Formula & Symmetry & Case & Functional & Remark & Result & experiment \\
\hline
silver subfluoride (Ag2F) & P-3m1 & (11-20) surface, 7.4 Å film & DFT (PBEsol) & - & E$_{vac}$ − E$_F$ 4.43 eV & - \\
(100) Sr$_4$Bi$_2$O surface & I4/mmm & 7.6 Å thin film & DFT (PBEsol) & doubtful: it includes the strain energy of another functional's geometry & γ$_{surf}$ 0.91 J/m2 & - \\
BAlP2 & P-4m2 & Zn substituting for Al, 1 in 8 & PET-OMat-S+D3(BJ) (machine-learned potential) & - & ΔE$_{sub}$ 0.60 eV & - \\
HfSTe & P3m1 & 2D form, 1 layer thick & PBE+D3(BJ) & - & density of electronic states g(E) within roughly 0.2 eV on either side of the Fermi level 0.221 states/eV per atom & - \\
NaMo$_3$S$_3$ & P6$_3$/m & - & WC & doubtful: it includes the strain energy of another functional's geometry & formation energy from the elements -0.77 eV per atom & - \\
(11$\bar{2}$0) MoOs surface & P$\bar{6}$m2 & 5.5 Å thin film & DFT (PBEsol) & - & density of electronic states g(E) within roughly 0.2 eV on either side of the Fermi level 0.931 states/eV per atom & - \\
Si$_5$Ge$_3$ & P$\bar{4}$3m & - & DFT (PBEsol) & - & length of lattice vector a 5.513 angstrom; theoretical density 3.551 g/cm³; average nearest-neighbor distance ⟨d$_{NN}$⟩ 2.375 angstrom; average nearest-neighbor distance around Ge (CN = 4) 2.395 angstrom & - \\
(010) HfZrN$_2$ surface & C2/m & 7.9 Å thin film & DFT (r2SCAN) & - & density of electronic states g(E) within roughly 0.2 eV on either side of the Fermi level 0.529 states/eV per atom & - \\
CoNiSi4 & P4/mmm & (101) surface, 9.3 Å film & DFT-LDA & doubtful: it includes the strain energy of another functional's geometry & γ$_{surf}$ 1.63 J/m2 & - \\
B20 RuGe & - & phosphorus substitutional on germanium, sublattice concentration 1/16 & DFT (PBEsol) & - & length of lattice vector a 4.826 angstrom; average of the 13 shortest interatomic distances from the doping site 2.764 angstrom; relative change in mean atomic volume -0.240 % & - \\
CsKPdBr$_4$ & Pmmm & - & DFT (PBE) & - & formation energy from the elements -1.29 eV per atom & - \\
Ga$_2$TeSe & R3m & - & DFT-LDA & - & calculated min. direct gap 0.312 eV & GaTe0.5Se0.5 (alloy, monoclinic, C2/m): band gap = 1.8 eV (nanostructure, photoluminescence) \\